First-principles data

Y6FeSn2 (P-62m), (10-10) surface, 7.0 Å film by PBEsol -> average nearest-neighbour interatomic distance 2.962 Å, vertical distance between the film's topmost and bottommost nuclei 5.208 Å, smallest interatomic separation 2.800 Å
IrRh (Pmmn), (110) surface, 8.8 Å film by PET-MAD-S 1.6 (machine-learned potential) -> surface energy σ 2.41 J m⁻²
hexagonal Al5 W1 (P6_322), Pt_Al center (site 3 of 3), on 1 of 30 sublattice sites by r2SCAN+SOC -> electronic DOS in a window of about ±0.4 eV centered on the Fermi energy 0.228 states/eV per atom
Br4 Cr1 Li1, two-dimensional (2D) nanosheet by LDA -> electron affinity χ 5.57 eV
Sc6Ga2N (Fm-3m), (111) surface, 5.0 Å film by r2SCAN+rVV10 -> computed bandgap energy 0.00 eV
tetragonal Hg1 Te1 (P4_2/mnm) by MS-PBEl -> computed bandgap energy 0.00 eV; vs observed: Hg1 Te1 (F-43m): band gap 0 eV (a semimetal, at an unstated temperature)
orthorhombic Rh5 V3 (Amm2), neutral v_Rh center (site 2 of 3), calculated in a cell of 32 atoms by HSE06 (remark: doubtful: the cells may be in different spin or electronic states, so their differences needn't come from the stated change) -> electronic DOS in a window of about ±0.4 eV centered on the Fermi energy 0.510 states/eV per atom, total spin magnetic moment of the cell 15.77 μB
gamma-LiFeO2, (001) surface, thickness t = 6.1 Å by PBEsol -> surface energy σ 0.72 J m⁻²
tetragonal Cd1 Fr1 P1 (P4/nmm), (100) surface, thickness t = 11.2 Å by HSEsol+SOC -> VBM depth below vacuum 3.28 eV
GdPtP, (11-20) film, about 10 Å thick by HSE06 -> net magnetization 2.37 μB per atom
triclinic Cs2 P2 Se6 Zn1 (P-1), Cl_Se center (site 1 of 6), on 1 of 24 sublattice sites by HSE06 -> energy of substitution -0.06 eV
monoclinic In4 S3 Se3 (Pm), two-dimensional (2D) nanosheet, 2-layer slab by HSE06+D3(BJ) (remark: doubtful: the gap is so narrow that the bands may be crossed or inverted) -> computed minimum direct band gap 0.138 eV
orthorhombic K2 Pd3 Se4 (Fmmm) by SevenNet-0 (machine-learned potential) -> mean atomic volume 27.7 Å³/atom
tetragonal Mo1 Ta1 (I4/mmm), (110) surface, thickness t = 11.2 Å by CHGNet 0.3.0 (machine-learned potential) -> surface energy σ 2.27 J m⁻²
trigonal Cd1 Pb5 S6 (P-3m1), Ga_Cd center, on 1 of 4 sublattice sites by DD-PBE0 (remark: doubtful) -> total spin magnetic moment of the cell 0.500 μB, largest atomic spin magnetic moment 0.134 μB
LaSeCl (Pnma), (100) surface, 11.3 Å film by r2SCAN+SOC -> electron affinity χ 4.30 eV